Formula & Space group & Theory & Atomic volume [Å3/atom] & measured \\
\hline
Sc8Te3S5Se2 & P1 & r2SCAN & 22.5 & - \\
ordered Ge$_{0.5}$Sn$_{0.5}$Se$_{0.125}$S$_{0.125}$Te$_{0.75}$ & No. 107 & SOGGA & 26.6 & - \\
4H-ZnS & P63mc & Stillinger-Weber (force field) & 19.7 & volume = 19.81 Å³/atom (4-layer polytype, diffraction) \\
CaMg2S3 & P-3m1 & N12 & 18.5 & - \\
lutetium hafnium oxide Lu$_{4}$Hf$_{3}$O$_{12}$ & No. 2 & r2SCAN & 12.6 & - \\
ordered Na$_{0.5}$Li$_{0.5}$VSe$_{1.5}$S$_{0.5}$ & No. 12 & r2SCAN & 17.3 & - \\
ordered PbS$_{0.2}$Te$_{0.8}$ & No. 166 & HSE06 & 32.8 & - \\
LuScMn$_{2}$Fe$_{2}$C$_{4}$ & No. 5 & SOGGA11 & 11.2 & - \\